{"formula": "L12 TaIr3", "sg": "Pm-3m", "xc": "rev-vdW-DF2", "remark": "doubtful: it includes the strain energy of another functional's geometry", "energy of formation [eV per atom]": -0.70}
{"formula": "manganese oxide (MnO2)", "sg": "Pnnm", "measured": "MnO2 (P42/mnm): ordered moment 2.34 μB (for Mn)", "xc": "LDA+U", "largest spin moment on one atom [μB]": 2.862}
{"formula": "intermetallic Mg6Rh2Pt", "sg": "P-3m1", "xc": "DFT (LDA)", "remark": "doubtful: it includes the strain energy of another functional's geometry", "energy of formation [eV per atom]": -0.44}
{"formula": "copper chromium sulfide (CuCr2S4)", "sg": "Fd-3m", "case": "initially I41/amd", "xc": "DFT-PBEsol", "energy of formation [eV per atom]": -0.66}
{"formula": "spinel Al2CdO4", "case": "P = 4 GPa", "xc": "WC+SOC", "mean electron mass [electron masses]": 0.31}
{"formula": "CoNiAgCu", "sg": "Pmm2", "xc": "DFT-PBEsol", "net moment [μB per atom]": 0.52}
{"formula": "NbPtIn", "sg": "P-62m", "xc": "optPBE-vdW", "density of states within about 0.2 eV of the Fermi level [states/eV per atom]": 0.785}
{"formula": "MnNiSeS3", "sg": "Cm", "xc": "DFT (LDA)", "density of states within about 0.2 eV of the Fermi level [states/eV per atom]": 0.495, "spin polarisation near the Fermi level [%]": -22.96, "largest spin moment on one atom [μB]": 2.468}
{"formula": "L10 HgPd", "xc": "DFT-r2SCAN", "density of states within about 0.2 eV of the Fermi level [states/eV per atom]": 0.259, "mean Fermi velocity [10⁵ m/s]": 10.34}
{"formula": "C8O4Te2", "sg": "Pnnm", "xc": "rVV10", "mean electron mass [electron masses]": 1.40}
{"formula": "intermetallic Ir8Fe", "sg": "I4/mmm", "xc": "PET-OMat-S (machine-learned potential)", "energy of formation [eV per atom]": -0.02}
{"formula": "ScNiZnAl", "sg": "F-43m", "xc": "DFT-HSE06", "density of states within about 0.2 eV of the Fermi level [states/eV per atom]": 0.345, "mean Fermi velocity [10⁵ m/s]": 5.783, "shear modulus (Hill average) [GPa]": 49.09, "Young's modulus (Hill average) [GPa]": 128.6, "elastic constant C11 [GPa]": 153.7, "elastic constant C12 [GPa]": 92.51}
{"formula": "zinc-blende SiGe", "xc": "GFN1-xTB (tight binding)", "Vickers hardness (empirical estimate) [GPa]": 5.941, "longitudinal speed of sound in a polycrystal [km/s]": 5.971, "transverse speed of sound in a polycrystal [km/s]": 3.299, "elastic Debye temperature [K]": 384.1}
{"formula": "iron nickel zinc nitride (Fe2NiZnN)", "sg": "P4/mmm", "xc": "SOGGA", "energy of formation [eV per atom]": -0.23}
{"formula": "CaBaPH", "sg": "P6_3mc", "xc": "PBEsol+D3", "computed smallest direct gap [eV]": 1.817}
{"formula": "Y2NiZn", "sg": "P21/m", "case": "+0.8% uniaxial strain along [001]", "xc": "MACE-MPA-0 (machine-learned potential)", "volume [Å³ per atom]": 21.8}